At the DFT-PBEsol level, PtCoO2 in #166 (at p = 6 GPa) (remark: doubtful) shows a near-Fermi-level density of states (DOS, window half-width ≈ 0.2 eV) of 0.182 states/eV per atom, an average Fermi velocity of 6.127 10⁵ m/s, a Drude ħω_p (c-axis component) of 0.206 eV and a ρ_0 × λ (∥ c) of 6752 10⁻¹⁶ Ω m².
At the DFT-PBE level, ordered Ga0.5Al0.5N in #156 ((11-20)-plane biaxial strain: +1.5%, cell clamped out of plane) shows a ⟨d_NN⟩ of 1.941 Å, a shortest bond length from N to its first coordination sphere of 1.930 Å and a longest N–X distance (X = first-shell neighbor) of 2.009 Å.
At the SCAN level, SnSi4CGe4 in #8 shows a near-Fermi-level density of states (DOS, window half-width ≈ 0.2 eV) of 0.070 states/eV per atom.
At the DFT-PBE level, PbTi2SnO6 in #123 shows a lattice parameter a of 3.958 Å, a c of 7.915 Å, a density ρ of 6.932 g cm⁻³, a ⟨d_NN⟩ of 2.139 Å, a shortest bond length from Sn to its first coordination sphere of 2.785 Å and a longest Sn–X distance (X = first-shell neighbor) of 2.799 Å.
According to DFT-r2SCAN, TiAl3O6 in #146 (in the YAl3O6 lattice) has a theoretical energy band gap of 0.00 eV.
According to DFT-PBE, HfZrO4 in P-4m2 (at 2 GPa) has a lattice parameter a of 3.595 Å, a c of 5.223 Å, a density ρ of 8.208 g cm⁻³, a ⟨d_NN⟩ of 2.071 Å, a shortest bond length from O to its first coordination sphere of 2.066 Å and a longest O–X distance (X = first-shell neighbor) of 2.076 Å.
According to HSE06@PBE, ordered Sn0.25Ge0.75Br2 in #187 has a theoretical energy band gap of 2.32 eV.
At the DFT-HSE06 level, YAl3O6 in #146 shows a theoretical energy band gap of 6.81 eV.
According to EAM (force field), NiCuAl5 in #160 has a C44 of 29.53 GPa, a Poisson's ratio (Voigt–Reuss–Hill average) of 0.329, an aggregate compressional wave velocity V_P of 5.542 km s⁻¹, a shear sound speed (polycrystalline) of 2.798 km s⁻¹ and an elastic-constant Debye temperature T_D of 376.4 K.
According to GFN1-xTB (tight binding), ordered Al0.75Ga0.25P in #215 ([001] axis strained uniaxially by -1.5%) has a volume of 21.5 Å^3/atom.
At the AM05 level, a two-dimensional crystal of LiSbBr4 (remark: doubtful) shows a hole eff. mass (directional harmonic avg.) of 1.106 m₀.
At the DFT (LDA) level, Mg3ZnO4 in P4/mmm shows an energy difference ΔE with respect to the P3m1 phase of -93.97 meV/atom.
According to LAK, Fe4Co2PtNi in #38 (remark: doubtful: it includes the strain energy of another functional's geometry) has an enthalpy of formation of -0.11 eV atom⁻¹.
According to DFT-r2SCAN, MoP in #187 (biaxial ε_∥ = -0.5%, (0001) plane) has a volume of 14.3 Å^3/atom. Measurements on unstrained MoP (P-6m2) find a volume of 14.35 Å³/atom (diffraction).
At the DFT-PBEsol level, Cd4SSe2Te in #6 shows an enthalpy of formation of -0.51 eV atom⁻¹.
According to MACE-MPA-0 (machine-learned potential), cubic antiperovskite Ca3NP (remark: without LO-TO splitting) has a highest optical phonon frequency at Γ of 363 cm^-1.
According to DFT-PBE, K4Na4SiGe3As8 in C2 (-3.6% biaxial strain in the (001) plane, other dimensions held) has an electron effective mass of 1.08 m₀.
According to DFT-PBE, ScInGaN3 in #107 (remark: doubtful) has a hole eff. mass (directional harmonic avg.) of 0.738 m₀.
According to MACE-MPA-0 (machine-learned potential), Co2PtNiSi4 in #6 has an enthalpy of formation of -0.58 eV atom⁻¹.
According to PET-OMAD-S+D3(BJ) (machine-learned potential), CuPt-ordered InP0.5As0.5 in #160 ((0001)-plane biaxial strain: +3%, cell clamped out of plane) has a lowest optical phonon frequency at Γ (imaginary shown as negative) of 48.85 cm^-1.
According to GW (G0W0@PBE), NaSbSeTe in #156 has a theoretical E_g^dir of 0.585 eV.
According to EAM (force field), L10 CoPt in #123 has a bulk modulus B_0 of 236 GPa.
According to MACE-MPA-0 (machine-learned potential), Ag2CuAl in #156 (at p = 2.5 GPa) has a volume of 15.5 Å^3/atom.
At the DFT-PBEsol level, a sheet of Sn4S5Te2Se (+1% biaxial strain in its plane) shows a near-Fermi-level density of states (DOS, window half-width ≈ 0.2 eV) of 0.155 states/eV per atom.